Compound & Symmetry & System & Method & Remark & Result & measured \\
\hline
WCuAl4 & P4/mmm & - & DFT (r2SCAN) & - & DOS near EF (about ±0.2 eV) 0.409 states/eV per atom; free-carrier plasma energy averaged over all directions 4.415 eV; basal-plane Drude plasma energy ħω_p 4.335 eV; ωp ∥ c 4.570 eV; directionally averaged resistivity–mean free path product 16.02 10⁻¹⁶ Ω m²; basal-plane ρλ 16.19 10⁻¹⁶ Ω m² & - \\
ZrAlGe & P-62m & - & hybrid DFT (HSE06) & - & calculated E_gap 0.00 eV & - \\
BeMg3Te3S & Cm & - & DFT-PBEsol & - & polycrystalline longitudinal sound velocity 4.248 km s⁻¹; polycrystalline shear wave velocity 2.109 km s⁻¹; θD^el 233.6 K & - \\
GaInAsN & P3m1 & - & PET-OMat-S (machine-learned potential) & without LO-TO splitting & top zone-centre optical mode 556 cm⁻¹ & - \\
W2AlC & P63/mmc & -1.5% biaxial strain in the (10-10) plane & mBEEF & - & cell volume per atom 12.7 Å³/atom & - \\
Sc6WO12 & R-3 & on the lattice of Ti6WO12 & hybrid DFT (HSE06) & - & calculated minimum direct energy gap 4.758 eV & - \\
MoRu2Co & P4/mmm & on the lattice of TaRu2Co & PBEsol+SOC & - & DOS near EF (about ±0.2 eV) 0.936 states/eV per atom; largest local spin magnetic moment μ_spin 0.002 μ_B & - \\
LiAlI4 & I-4 & - & PET-OMAD-S+D3(BJ) (machine-learned potential) & - & C44 9.85 GPa; polycrystalline Poisson's ratio ν (Hill average) 0.309; polycrystalline longitudinal sound velocity 2.102 km s⁻¹; polycrystalline shear wave velocity 1.105 km s⁻¹; θD^el 113.5 K & - \\
Ta3Nb2N5 & P-6m2 & - & DFT-PBEsol & - & formation enthalpy -1.33 eV atom⁻¹ & - \\
Hf2PtNiGe2 & P-4m2 & - & MS2 & doubtful: it includes the strain energy of another functional's geometry & formation enthalpy -0.85 eV atom⁻¹ & - \\
ScInAl2N4 & P-4m2 & at 15 gigapascals & HLE17 & - & calculated E_gap 2.74 eV & - \\
TiIrHgAl & F-43m & - & rev-vdW-DF2 & - & DOS near EF (about ±0.2 eV) 0.510 states/eV per atom; average vF 2.443 10⁵ m/s & - \\
WPdNi4 & F-43m & - & DFT (r2SCAN) & - & total EPC strength λ 0.181; electron mean free path (EMFP) at 300 K 6.053 nm & - \\
RuPdAlGa & Pmmm & - & PET-OMAD-S (machine-learned potential) & - & minimum optical phonon frequency ω_min at the Γ point (imaginary modes negative) 137.1 cm⁻¹ & - \\
NaScS2 & P-3m1 & - & TASK & - & effective mass of electrons 1.04 m0 & - \\
GaB2P3 & P3m1 & - & GW (G₀W₀@r2SCAN) & - & calculated E_gap 0.92 eV & - \\
Ti2W2CN & Imm2 & - & DFT-PBEsol & - & bulk elastic modulus 249 GPa & - \\
ZrTiTe4 & P2/m & -3% [001] uniaxial strain, lateral dimensions fixed & HSE06+D3(BJ) & - & energy relative to the unstrained structure 8.030 meV per atom; uniaxial stress σ (positive in tension) -3.372 GPa & - \\
Nb3Au & Pm-3n & biaxially strained by +3% in the (111) plane, cell otherwise fixed & HISS & - & calculated E_gap 0.00 eV & unstrained Nb3Au (Pm-3n): band gap 0 eV (a metal, no gap) \\
MgHfZn & P4/nmm & - & DFT-PBEsol & without LO-TO splitting & top zone-centre optical mode 260 cm⁻¹ & - \\
SO2 & Aea2 & - & DFT (LDA) & - & minimum optical phonon frequency ω_min at the Γ point (imaginary modes negative) 74.29 cm⁻¹ & - \\
Cu2OSe & I-42d & - & DFT (r2SCAN) & without LO-TO splitting & top zone-centre optical mode 459 cm⁻¹ & - \\
ScPOTeSe2 & P1 & - & DFT-PBEsol & - & polycrystalline shear wave velocity 1.499 km s⁻¹; θD^el 170.8 K & - \\
TiPdGe & P-62m & -0.5% uniaxial strain along [11-20] & PET-OMat-S (machine-learned potential) & without LO-TO splitting & top zone-centre optical mode 247 cm⁻¹ & - \\
Ba4SSe3 & R-3m & - & DFT-PBEsol & - & static k value 14.0 & - \\
W3Ga & Pm-3n & - & DFT (LDA) & - & DOS near EF (about ±0.2 eV) 0.371 states/eV per atom & - \\
CdZnSe2 & Pmc21 & - & SG4 & without LO-TO splitting & top zone-centre optical mode 219 cm⁻¹ & - \\
HgYAuGa & F-43m & - & DFT (r2SCAN) & without LO-TO splitting & top zone-centre optical mode 157 cm⁻¹ & - \\
TaW2MoAs4 & Pmm2 & - & HISS & - & calculated E_gap 0.00 eV & - \\
A15 Mo3Sn & - & - & DFT (LDA) & - & cell volume per atom 15.8 Å³/atom & - \\
HgSnBiAs & I212121 & - & DFT (r2SCAN) & - & calculated E_gap 0.00 eV & - \\
Mg3Hg4S5Se2 & R3m & - & PET-OMAD-S (machine-learned potential) & - & minimum optical phonon frequency ω_min at the Γ point (imaginary modes negative) 14.50 cm⁻¹; directionally averaged lattice thermal conductivity κL at 300 K 1.412 W m-1 K-1; κph(300 K) perpendicular to the c axis 1.815 W m-1 K-1; phonon thermal conductivity along the c-axis at 300 K 0.606 W m-1 K-1; mean κ_lat of the monoisotopic crystal at T = 300 K 1.432 W m-1 K-1 & - \\